First-principles data

trigonal Mo3N6Nb2Ti (P3m1), sheared by +6.75% between the [11-20] and [1-100] axes / DFT-PBE / electronic density of states near the Fermi level (within about 0.4 eV) 0.423 states/eV per atom
orthorhombic NiO2Sr (Pnma), keeping the SrZnO2 lattice / DFT-PBE / electronic density of states near the Fermi level (within about 0.4 eV) 0.368 states/eV per atom / spin polarization ratio near the Fermi energy -64.94 % / maximum spin magnetic moment on a single atom 1.498 μ_B
Au2Ag3In5Sn2 (Cm) / DFT-r2SCAN / electronic density of states near the Fermi level (within about 0.4 eV) 0.343 states/eV per atom
AlC3V4 MAX phase, +4.5% biaxial (0001) strain at constant perpendicular cell length / DFT-PBE / electronic density of states near the Fermi level (within about 0.4 eV) 0.575 states/eV per atom / strain energy 64.34 meV per atom / average in-plane stress (σxx + σyy)/2 (tensile > 0) 20.26 GPa
trigonal MoO9S2 (P-3m1) / SCAN (remark: doubtful) / electronic density of states near the Fermi level (within about 0.4 eV) 0.155 states/eV per atom
trigonal Bi8SSe3 (P3m1), +2.4% [0001] uniaxial strain / DFT-PBE / electronic density of states near the Fermi level (within about 0.4 eV) 0.416 states/eV per atom / σ (uniaxial, tension positive) 0.803 GPa
orthorhombic NbS8VW2 (Pmm2), biaxial ε∥ = +1.6%, (010) plane / optB88-vdW / electronic density of states near the Fermi level (within about 0.4 eV) 0.347 states/eV per atom / spin polarization ratio near the Fermi energy -11.30 % / maximum spin magnetic moment on a single atom 0.667 μ_B
orthorhombic Co4NbTi (Pmma), biaxial ε∥ = +2.4%, (010) plane / DFT-PBE / electronic density of states near the Fermi level (within about 0.4 eV) 1.501 states/eV per atom / spin polarization ratio near the Fermi energy -13.23 % / maximum spin magnetic moment on a single atom 0.570 μ_B
monoclinic Ca3CdCu2O6 (P2/m) / DFT (LDA) / electronic density of states near the Fermi level (within about 0.4 eV) 0.131 states/eV per atom
orthorhombic AgAl8Ir2Ni (C222) / DFT-PBEsol / electronic density of states near the Fermi level (within about 0.4 eV) 0.431 states/eV per atom
monoclinic HfN8Zr7 (C2/m), biaxial ε∥ = -2.25%, (001) plane / DFT-r2SCAN / electronic density of states near the Fermi level (within about 0.4 eV) 0.300 states/eV per atom / strain energy 18.50 meV per atom / average in-plane stress (σxx + σyy)/2 (tensile > 0) -11.32 GPa
tetragonal N5Ru8 (P4/mmm) / MS2 / electronic density of states near the Fermi level (within about 0.4 eV) 1.103 states/eV per atom
monoclinic IrNa2O3 (C2/m), biaxial ε∥ = -4.5%, (001) plane / DFT (LDA) / electronic density of states near the Fermi level (within about 0.4 eV) 0.564 states/eV per atom / spin polarization ratio near the Fermi energy -19.83 % / maximum spin magnetic moment on a single atom 0.379 μ_B; vs experiment: unstrained IrNa2O3 (C2/m): ordered moment = 0.22 μB (single crystal, for Ir, single-crystal neutron diffraction)
tetragonal CuMgO2 (P4mm), at a pressure of 4 GPa / DFT (LDA) (remark: doubtful) / electronic density of states near the Fermi level (within about 0.4 eV) 0.235 states/eV per atom
orthorhombic CoPt3Si8 (Cmmm) / DFT-PBEsol / electronic density of states near the Fermi level (within about 0.4 eV) 0.203 states/eV per atom
rhombohedral B12C2Ga (R-3m), -2.4% [0001] uniaxial strain / PBE+D3 (remark: doubtful: the average over energy may be far from the value at the Fermi level itself, and can even change the other way) / electronic density of states near the Fermi level (within about 0.4 eV) 0.124 states/eV per atom